DFT results

formula; space group; system; functional; result; measured
ordered YMg0.5Zn11.5; Cm, No. 8; -; r2SCAN; "lattice constant a 10.17 Å; lattice constant b 8.843 Å; lattice constant c 10.15 Å"; -
Ba2ZnSi3; Fmmm, No. 69; -; r2SCAN; "lattice constant a 8.355 Å; lattice constant b 10.27 Å; lattice constant c 14.47 Å"; -
Sr2Ir4InGe3; C222, No. 21; point defect As_Ge (4-fold site), sublattice concentration 1/9; r2SCAN; "lattice constant a 6.088 Å; lattice constant b 6.092 Å; lattice constant c 10.52 Å; mean distance from the doped site to its 4 nearest neighbours 2.614 Å; change in volume per atom 0.070 %"; -
MnFe4Al3; P4/mmm, No. 123; point defect Cd_Al (8-fold site), sublattice concentration 1/12; PBEsol; "lattice constant a 2.750 Å; lattice constant c 12.36 Å; mean distance from the doped site to its 8 nearest neighbours 2.653 Å; change in volume per atom 4.348 %"; -
Nb5Te4; I4/m, No. 87; -; PBEsol; "lattice constant a 10.28 Å; lattice constant c 3.630 Å; density 8.447 g/cm³; mean distance to the nearest neighbour 2.778 Å; mean distance from Nb to its 7 nearest neighbours 2.855 Å"; a = 10.231, c = 3.719 Å (diffraction)
Ga3Al4BN8; Cm; Sn substituting for Ga (site 2 of 2), 1 in 12; HSE06; "lattice constant a 9.942 Å; lattice constant b 6.158 Å; lattice constant c 7.271 Å; mean distance from the doped site to its 4 nearest neighbours 2.055 Å; change in volume per atom 1.095 %"; -
Mg4Au3Cu; R-3m, No. 166; -; r2SCAN; "lattice constant a 4.570 Å; lattice constant c 22.50 Å"; -
Mg2WPd9; P4/mmm, No. 123; -; r2SCAN; "lattice constant a 3.904 Å; lattice constant c 11.88 Å"; -